First-principles data

When Al1 In3 Se8 (Cm, No. 8) is calculated with r²SCAN+D3(BJ), the formation enthalpy is -0.6 eV/atom.

In the lab, Mg1 O3 Zn2 (alloy, P63mc) shows a band gap of 3.99 eV (film, optical transmission). We ran rSCAN on Mg1 O3 Zn2 (I-4m2, No. 119) (under 15 GPa pressure) and found that its calculated electronic band gap is 2.2 eV.

We ran B1WC on orthorhombic gadolinium scandium oxide and found that its calculated electronic band gap is 5.7 eV.

We ran HSE06 hybrid DFT on Zr6PtCu (Pm-3) and found that its mean atomic volume is 20 Å³ per atom.

We ran DFT (PBEsol) on Al3 Ni2 Ta1 (P4/mmm, No. 123) (remark: without LO-TO splitting) and found that its top zone-centre optical mode is 358 cm⁻¹.

When Ba2 Mn1 O6 Ti1 (Fm-3m, No. 225) (lattice fixed to that of Ba<sub>2</sub>ZrMnO<sub>6</sub>) is calculated with r2SCAN meta-GGA (remark: without LO-TO splitting), the top zone-centre optical mode is 628 cm⁻¹.

When diindium trisulfide (R-3c, No. 167) is calculated with HSE06 hybrid DFT, the lowest q = 0 optical phonon frequency ν<sub>opt</sub> (minus sign if imaginary) is 64.06 cm⁻¹.

We ran HSE06 hybrid DFT on MoHf2S6 (R-3) and found that its density of states N(E) averaged over approximately E<sub>F</sub> ± 0.2 eV is 0.268 states/eV per atom, its spin polarisation in the vicinity of the Fermi level is 99.91 % and its largest atomic spin magnetic moment is 1.646 Bohr magnetons.